Computed values

NiNb2N4 in #1 by r²SCAN -> net magnetic moment 0.00 μB/atom
Mo2S5 in #12 by r²SCAN+rVV10 -> density 4.38 g/cm³, energy above competing phases 20 meV/atom, cohesive energy 4.74 eV/atom
MgSiSb2 in I-42d by HSEsol -> computed least direct gap 1.37 eV, computed band gap with spin-orbit coupling 1.22 eV, density 4.18 g/cm³, energy above competing phases 102 meV/atom
P2O5 in #20 by r²SCAN -> net magnetic moment 0.00 μB/atom
Mn3Pd in P-4m2, (111) surface by r²SCAN -> work function 4.41 eV
ScNi4P2(010) surface in #65, no spin by r²SCAN -> surface energy 1.34 J/m2
Hg5Ni3O8 in #166 by r²SCAN -> formation energy -0.63 eV/atom
Ba2ZrPoO6(100) surface in #225 by r²SCAN -> surface energy 0.81 J/m2
CrV2O5 in #9 by r²SCAN+U -> density 4.78 g/cm³, energy above competing phases -4 meV/atom
Ti9Fe2Ru18B8 in #127 by r²SCAN -> net magnetic moment 0.00 μB/atom; vs experiment: Ti9Fe2Ru18B8 (phase not stated): saturation moment per atom 0.0324 μB (5 K, at 7 T)
VN2O7 in #2 by r²SCAN+U+rVV10 -> net magnetic moment 0.00 μB/atom
CdMn3O4 in #215 by r²SCAN+U -> net magnetic moment 0.00 μB/atom
Mn2O3 in #205 by r²SCAN+U -> largest atomic moment 3.90 μB, magnetisation 1.76 T, size of the spin polarisation at Fermi level 100 %, lead of parallel spins over the best other order 22 meV per magnetic atom; vs experiment: Mn2O3 (Pbca): ordered moment 3.3 μB (for Mn, 2 K, neutron powder diffraction)
Ru2CrSi in Fm-3m by r²SCAN -> shear modulus 166 GPa, Young's modulus 414 GPa
Li2Y2Ge2Mo9O24 in #160 by r²SCAN+rVV10 -> energy above competing phases 37 meV/atom
Y7Ge in C2/m by r²SCAN -> volume 31.2 Å³/atom